Computed values

1. CrCl2 [Pnnm]: PBEsol heat of formation -0.9 eV/atom [expt.: formation enthalpy = -395 kJ/mol, or -1.36 eV/atom (standard enthalpy)]
2. B1 sodium iodide: revTPSS heat of formation -1.4 eV/atom [expt.: formation enthalpy = -288 kJ/mol (298 K)]
3. rock-salt barium sulfide: r2SCAN+D4 heat of formation -2.4 eV/atom [expt.: formation enthalpy = -111.2 kcal/mol (291 K)]
4. wurtzite ZnS [P63mc]: revPBE+D3 static dielectric constant ε0 8 [expt.: ZnS (phase not stated): static permittivity = 8.37 (single crystal)]
5. Cs2CuCl4 [Pnma]: BEEF-vdW incompressibility 11 GPa [expt.: bulk modulus = 15 GPa]
6. 1T-zirconium diselenide [P-3m1], at the r2SCAN+rVV10 geometry: DD-r2SCANH with spin-orbit coupling calculated Eg 0.9 eV [expt.: band gap = 1.2 eV (1T)]
7. alpha-potassium lutetium tungstate: HSE06, corrected for spin-orbit coupling heat of formation -2.5 eV/atom
8. K2CuGa3Se6 [C2/c], at the r2SCAN+rVV10 geometry: r2SCAN with spin-orbit coupling calculated smallest direct gap 1.64 eV
9. Ba2Cu3O4Cl2 [I4/mmm]: BLYP heat of formation -1.7 eV/atom
10. chromium(III) fluoride (CrF3) [R-3c], r2SCAN+U relaxed structure: RPA cohesive energy per atom 4.34 eV/atom [expt.: cohesive energy = 4.35 eV per atom (heats of formation)]
11. spinel ZnSc2S4: r2SCANh heat of formation -1.9 eV/atom
12. Hg7InS6Cl5 [P-1]: rev-vdW-DF2 calculated smallest direct gap 1.44 eV